Simulation summary

## PbH3BrClF (space group Pnma)
HSE06+D3(BJ) results
mean atomic volume: 21 Å^3/atom

## Cu-Pd-Ni compound Cu5PdNi2 (space group I4/mmm)
r2SCAN meta-GGA results
theoretical band gap: 0.0 eV

## Pd-Ni-Cd compound Pd3Ni3Cd2 (space group Pmmm)
DFT (PBEsol) results
wavenumber of the lowest-lying optical phonon at the Brillouin zone centre (negative if imaginary): 93.72 1/cm

## Ca4N2HBr (space group R-3m)
LC-ωPBE results
remark: doubtful: differences from other cells or methods may come from unequal k-meshes, smearings or other settings
theoretical band gap: 9.0 eV

## MoB3 (space group R-3m)
RPA@r2SCAN results
enthalpy of formation: -0.3 eV per atom

## Rh-Ni-Cu compound Rh4NiCu5 (space group P3m1), +1% (0001) biaxial strain
r2SCAN meta-GGA results
mean atomic volume: 13 Å^3/atom

## ZnPbO3 (zinc lead oxide) (space group R32)
DFT-LDA results
enthalpy of formation: -1.4 eV per atom

## Ag2SiSe3 (space group Cmc21)
B1WC results
theoretical band gap: 1.5 eV

## In-La-Pt compound In2LaPt (space group Cmcm)
r2SCAN meta-GGA results
electronic density of states near the Fermi level (within about 0.2 eV): 0.616 states/eV per atom

## CsFe2P2 (cesium iron phosphide) (space group I4/mmm), at the lattice parameters of CsFe2As2
PET-OMat-S (machine-learned potential) results
second-order elastic constant C44: 20.93 GPa
ν_H: 0.133
longitudinal wave speed c_L in a polycrystal: 3.831 km/s
transverse sound velocity v_t of the polycrystalline aggregate: 2.492 km/s
θ_D from the mean sound velocity: 288.7 K

## V3Re4Si (vanadium rhenium silicide) (space group Pmmm), at the lattice parameters of V3Mn4Si
DFT (PBEsol) results
electronic density of states near the Fermi level (within about 0.2 eV): 0.461 states/eV per atom

## MgCd2Zn4Te7 (magnesium cadmium zinc telluride) (space group R3m), pressurized to 2 GPa
HSE06 hybrid DFT results
mean atomic volume: 30 Å^3/atom

## Sc3Zr3MnSb2 (space group P-62m), at 1 GPa
vdW-DF2 results
remark: doubtful: the result may owe much to the strain of another method's geometry
largest single-site spin moment (m_max): 0.001 μ_B

## Co (space group Pm-3n)
DFT (PBEsol) results
mean atomic volume: 11 Å^3/atom
measured: Co (Fm-3m): volume 11.13 Å³/atom (diffraction)

## W4C3 (tungsten carbide) (space group R-3m)
OFR2 results
enthalpy of formation: 0.1 eV per atom

## BeCu2I4 (beryllium copper iodide) (space group I-42m)
MACE-MPA-0+D3(BJ) (machine-learned potential) results
second-order elastic constant C44: 19.00 GPa
ν_H: 0.290
longitudinal wave speed c_L in a polycrystal: 2.865 km/s
transverse sound velocity v_t of the polycrystalline aggregate: 1.557 km/s
θ_D from the mean sound velocity: 169.8 K